DFT results

Compound  Space group  Case  Theory  Remark  Result  measured
Mg3Pr  Fm-3m  -  DFT (PBE)  not the ground state; doubtful  density of states N(E) averaged over approximately E_F ± 0.4 eV 2.497 states/eV per atom; degree of spin polarisation around E_F 78.54 %  -
Mn2ZnAl(110) surface  P4/mmm, #123  5.7-Å-thick slab  DFT (LDA)  doubtful: it includes the strain energy of another functional's geometry  E_surf 2.51 J/m2  -
InAlP2  P-4m2  (100) surface, 10.0 Å film  DFT (r2SCAN)  -  ionization potential (IP) 5.55 eV  -
CuPt-ordered In0.5Ga0.5Sb  R3m, #160  Sn(In) defect, doped with 25% tin  DFT (r2SCAN)  -  density of states N(E) averaged over approximately E_F ± 0.4 eV 0.178 states/eV per atom  -
ordered In0.4Ga0.2Al0.4P  Cm, #8  -  HSE06@PBE  -  calculated widest DOS gap near the Fermi level E_F 2.204 eV; calculated E_LUMO − E_HOMO 2.204 eV  -
HfSnO4(100) surface  Cmmm, #65  10.3-Å-thick slab  HSE06@PBE  -  calculated minimum direct band gap 2.726 eV  -
Cu2Sb  P4/nmm  (001) surface, 6.1 Å film  r²SCAN+SOC  -  workfunction 4.85 eV  -
RuCuAl4(11-20) surface  R-3m, #166  4.1-Å-thick slab  vdW-DF2  -  calculated electronic band gap 0.00 eV  -
ilmenite-type ZnSnO3  R-3, #148  -  DFT (PBEsol)  -  calculated electronic band gap 1.11 eV  band gap 3.7 eV (powder, optical absorption)
La2SO6  C2/c  (001) surface, 16.1 Å film  DFT (LDA)  -  ionization potential (IP) 5.13 eV  -
LaScYSbO6  R3, #146  -  MS2  doubtful: it includes the strain energy of another functional's geometry  ΔE_f -2.88 eV per atom  -
Mg3Br4Cl2  -  sheet  hybrid DFT (HSE06)  doubtful: it includes the strain energy of another functional's geometry  mixing enthalpy ΔH_mix with respect to MgCl2 and MgBr2 in the same 2D structure 2.577 meV atom⁻¹  -
2H delafossite CuGaO2(11-20) surface  -  4.5-Å-thick slab  DFT (PBEsol)  -  mean nearest-neighbor separation 1.833 Å; film thickness t from the outermost nuclear positions 3.040 Å; minimum distance between any two atoms 1.807 Å  -
alpha-Ge(001) surface  -  slab thickness 7.2 Å, H-passivated  DFT (PBE)  -  ionization potential (IP) 5.01 eV  -
alpha-Sn  Fd-3m  (111) surface, 15.1 Å film, hydrogen-capped  DFT (PBE)  doubtful: the gap is so narrow that the bands may be crossed or inverted  calculated electronic band gap 0.10 eV  bulk Sn (α (gray tin), Fd-3m): band gap 0.0 eV (zero-gap)
ordered Si0.5Ge0.375Sn0.125  Pmm2, #25  V(Si)[0] defect (site 3 of 4), simulation box of 32 atoms  LAK  -  calculated E_LUMO − E_HOMO 0.000 eV  -
LaCrO3  R-3c  neutral Li interstitial, 30-atom cell, from the pure elements  DFT (PBE)  -  energy of formation 2.51 eV  -
InGaNAs  P3m1  (11-20) surface, 7.5 Å film  DFT (PBE)  -  calculated minimum direct band gap 0.621 eV  -
ordered Al0.75Ga0.25P  P-43m, #215  -  DFT (PBEsol)  -  ω_max(Γ) of the simulation cell 433.7 cm-1; ΔH_mix relative to AlP (F-43m) and GaP (F-43m) 3.125 meV atom⁻¹  -
vacancy-ordered double perovskite Cs2PbCl6(110) surface  Fm-3m, #225  3.8-Å-thick slab  HSE06@PBE  -  conduction band minimum below the vacuum level 5.25 eV  -
1T-PtSe2  P-3m1  under -1.5% of biaxial strain in the (0001) plane  DFT (LDA)  -  density of states N(E) averaged over approximately E_F ± 0.4 eV 0.272 states/eV per atom  -
Sc2PtZn(110) surface  Fm-3m, #225  9.3-Å-thick slab  DFT (PBE)  doubtful: it includes the strain energy of another functional's geometry  E_surf 1.16 J/m2  -
B6N3AsP2  Cm, #8  Sn(P) defect (site 2 of 2), 1/4 substitution  DFT (PBEsol)  -  ΔE_sub 4.91 eV  -
ordered Sb2Se1.5Te1.5  P2/m, #10  two-dimensional crystal, 2 layers thick  HSE03  -  calculated minimum direct band gap 0.478 eV  -
TiIn3O6  R3, #146  -  DFT (PBEsol)  -  ΔE_f -1.92 eV per atom  -
HfNbCN  P4/mmm, #123  -  DFT (PBE)  -  ΔE_f -1.14 eV per atom  -
ordered PbSe0.4Te0.6(010) surface  C2/m, #12  6.3-Å-thick slab  revPBE  doubtful: it includes the strain energy of another functional's geometry  E_surf 0.10 J/m2  -
Co2ZnSn(110) surface  P4/mmm, #123  4.3-Å-thick slab  DFT (PBE)  -  density of states N(E) averaged over approximately E_F ± 0.2 eV 1.311 states/eV per atom; degree of spin polarisation around E_F -65.86 %; max. atomic spin moment m_s 1.364 μ_B  -
rutile HfO2(110) surface  -  6.9-Å-thick slab  hybrid DFT (HSE06)  -  calculated electronic band gap 5.59 eV  bulk HfO2 (monoclinic, P21/c): band gap 5.7 eV
PbSe  -  (001)-oriented film, thickness of about 9 Å, with substitution of the outermost Pb by Ge  WC  -  ionization potential (IP) 5.30 eV  -
Th2Sn3Bi3  R-3m, #166  Sb(Sn) defect, 1/12 substitution  DFT (r2SCAN)  -  a-axis lattice constant 6.873 Å; unit-cell edge length c 16.85 Å; avg. dopant–NN distance (12 neighbors) 3.442 Å; relative change in volume per atom 0.198 %  -
ordered Al0.5In1.5O3  R3, #146  -  SevenNet-l3i5 (machine-learned potential)  -  atomic volume 12.0 Å3/atom  -